In experiments on ReO3 (Pm-3m), the volume is 13.02 Å³/atom (diffraction). We ran r2SCAN on cubic ReO3 (Pm-3m) (started as Pm-3m) and found that its volume is 13.1 Å3/atom.

As measured, SiC (R3m) at ambient pressure has a volume of 10.36 Å³/atom (diffraction). When 4H-carborundum (10 GPa) is calculated with Tersoff (force field), the volume is 9.7 Å3/atom.

We ran PET-OMat-S (machine-learned potential) on Mn2BiBr (P3m1) (remark: doubtful: it relaxed to a cell whose proportions differ from the given one's by over 8%) and found that its volume is 24.8 Å3/atom.

We ran rev-vdW-DF2 on NbHf3Se2Te6 (No. 156) and found that its volume is 28.0 Å3/atom.

When NbWCP (No. 51) is calculated with PBEsol, the volume is 12.9 Å3/atom.

We ran rev-vdW-DF2 on PtSnNb2Se8 (No. 156) and found that its volume is 23.0 Å3/atom.

We ran PBEsol on Bi2ScAlO6 (No. 123) and found that its volume is 11.7 Å3/atom.

In experiments on LiPd (P-6m2), the volume is 13.85 Å³/atom (diffraction). When LiPd (P-6m2) is calculated with PBE, the volume is 14.2 Å3/atom.

We ran r2SCAN on HgZn3S2Se2 (No. 156) and found that its volume is 22.6 Å3/atom.

We ran PBEsol on ScGaN2 (No. 123) and found that its volume is 10.5 Å3/atom.

We ran GFN1-xTB (tight binding) on Mo3ReS8 (No. 25) (uniaxially strained by -1.5% along [100]) (remark: doubtful: it relaxed to a cell whose proportions differ from the given one's by over 8%) and found that its volume is 17.6 Å3/atom.

When ScAl2F9 (No. 123) is calculated with PBEsol (remark: doubtful), the volume is 13.3 Å3/atom.

We ran MACE-MPA-0 (machine-learned potential) on SrCaHfZrO6 (F-43m) and found that its volume is 14.3 Å3/atom.

When KInHf2O6 (No. 121) (4 GPa) is calculated with LAK, the volume is 12.8 Å3/atom.

When TiGeO4 (No. 166) is calculated with PET-OMat-S (machine-learned potential), the volume is 23.1 Å3/atom.

We ran LDA on Sn2Ge5Si (P3m1) and found that its volume is 24.6 Å3/atom.

We ran SevenNet-0 (machine-learned potential) on SnSiO4 (P63mc) and found that its volume is 22.8 Å3/atom.

When NaLiMg2F6 (No. 38) (under biaxial strain of +1% in the (100) plane) is calculated with PBEsol+D3, the volume is 10.6 Å3/atom.

When Ga3AlSb4 (No. 25) is calculated with CHGNet 0.3.0 (machine-learned potential), the volume is 29.8 Å3/atom.

Experiment gives H4FeO2Cl2 (C2/m) a volume of 12.57 Å³/atom (diffraction). When H4FeO2Cl2 (No. 12) is calculated with AM05, the volume is 12.1 Å3/atom.

When NaPSeTe (No. 156) (1.5 GPa) is calculated with PBEsol, the volume is 29.5 Å3/atom.

Experimentally, NbN (Fm-3m) has a volume of 10.47 Å³/atom (diffraction). We ran PET-OMat-S (machine-learned potential) on epsilon-niobium mononitride (P63/mmc symmetry prior to optimization) and found that its volume is 11.1 Å3/atom.

We ran PBEsol on PdRu3Ge4 (No. 6) and found that its volume is 14.8 Å3/atom.

When PdAuAgBi (No. 166) (20 GPa) is calculated with PBEsol, the volume is 16.6 Å3/atom.